DFT results

Ir(NO2)3 [R-3] by derived from VASP (r2SCAN) and from the RPA on formation and cohesion (on r2SCAN's orbitals) -> unsigned error in the DFT E_form relative to RPA 0.14 eV atom⁻¹
Mg2GeS4 [Pnma] by DFT-r2SCAN -> net spin moment 0.0 μ_B/atom
layered double perovskite BaLaCo2O6, double counting: following, bands: pbesol, kelvin: 600 by PBEsol+DMFT at 600 K -> smaller of the magnetic-ion shares of the valence and conduction band edge states in DMFT, taken as 0 when no gap exists or a wide band sets it 0.00 %
Nb2SiO [P4/mmm] by DFT-r2SCAN -> average volume per atom 15 Å³/atom
intermetallic ZrFeSn2 [Cmmm] by DFT-r2SCAN (remark: the magnetic order is undecided) -> net spin moment 0.7 μ_B/atom
Mn2TaO6 [P42nm] by DFT-r2SCAN -> E_f -2.4 eV atom⁻¹
NiCoMnMo4B7N7Se2S6Cl6 [P-3] by r2SCAN+rVV10 -> shear modulus 32 GPa, E-modulus 81 GPa
nickel tin oxide (NiSn2O5) [P6_3/mmc] by r2SCAN+U+rVV10 -> average volume per atom 12 Å³/atom
zinc iron oxide (Zn3FeO4) [P-4m2] by r2SCAN+U -> E_f -1.6 eV atom⁻¹
intermetallic ScSn2Bi3 [Pm] by r2SCAN+rVV10 -> net spin moment 0.0 μ_B/atom
Li2Ba2Mn6P4OSe2 [I4/mmm] by DFT-r2SCAN -> largest site-resolved magnetic moment 3.89 μ_B, magnetic polarization J 0.00 T, E(lowest non-FM order) − E(FM) -413 meV per magnetic atom
gallium hafnium nitride (GaHfN) [P3m1] by DFT-r2SCAN -> average volume per atom 14 Å³/atom
Ca5P3 [P63/mcm], (0001) surface by r2SCAN+rVV10 -> workfunction 2.6 eV
WTeO6 [Imma] by DFT-r2SCAN -> net spin moment 0.0 μ_B/atom
cobalt gallium germanide (Co6GaGe) [P-6m2] by DFT-r2SCAN -> net spin moment 1.2 μ_B/atom
lanthanum vanadium nitride (La6VN) [P2/c] by DFT-r2SCAN -> net spin moment 0.0 μ_B/atom
CO2 phase V by optB86b-vdW -> average volume per atom 8 Å³/atom; vs experimental value: CO2 (Pa-3): volume = 14.82 Å³/atom (150 K, diffraction)
InOF [Fddd] by DFT-r2SCAN -> E_f -2.3 eV atom⁻¹
magnesium copper arsenide (Mg5Cu2As4) [P-4m2] by DFT-r2SCAN -> average volume per atom 19 Å³/atom
zirconium iron silicide (ZrFe4Si2) [Pnnm], (211) facet by DFT-r2SCAN -> workfunction 4.3 eV
ScNbOSe3 [C2/m] by r2SCAN+rVV10 -> E_f -1.8 eV atom⁻¹
Co4Fe8V3O18(PO4)3 [C2] by r2SCAN+U -> bulk elastic modulus 140 GPa
titanium tantalum nitride (TiTa2N3) [R-3m] by DFT-r2SCAN -> density ρ 12.22 g/cc, energy above the lowest-energy combination of other phases 79 meV per atom, cohesive energy Ec 7.30 eV atom⁻¹, DOS at EF 0.40 per eV per atom
NaBiO2 [C2/c] by DFT-r2SCAN -> density ρ 7.09 g/cc, energy above the lowest-energy combination of other phases -19 meV per atom, cohesive energy Ec 3.73 eV atom⁻¹
rhodium tungsten oxide (Rh2WO7) [P2_1] by r2SCAN+rVV10 (remark: the magnetic order is undecided) -> net spin moment 0.2 μ_B/atom
ZnGeSiO5 [P-1] by DFT-r2SCAN -> E_f -2.2 eV atom⁻¹
iron hafnium selenide (Fe2HfSe4) [C2/c] by HSE06+D3 -> E_f -1.0 eV atom⁻¹
Mn2Co4Ga [P63/mmc] by DFT-r2SCAN -> average volume per atom 12 Å³/atom
beta-TaON by B3LYP -> average volume per atom 11 Å³/atom; vs experimental value: volume = 10.76 Å³/atom (diffraction)
scandium cobalt palladium antimonide (Sc4CoPd3Sb4) [P-43m] by DFT-r2SCAN -> bulk elastic modulus 107 GPa
gallium oxide (GaO) [P4_2/m] by r2SCAN+rVV10 -> net spin moment 0.0 μ_B/atom
rhodium gallium arsenide (Rh2GaAs) [Pmn2_1], (101) facet by DFT-r2SCAN -> γ_surf 1.2 J m⁻²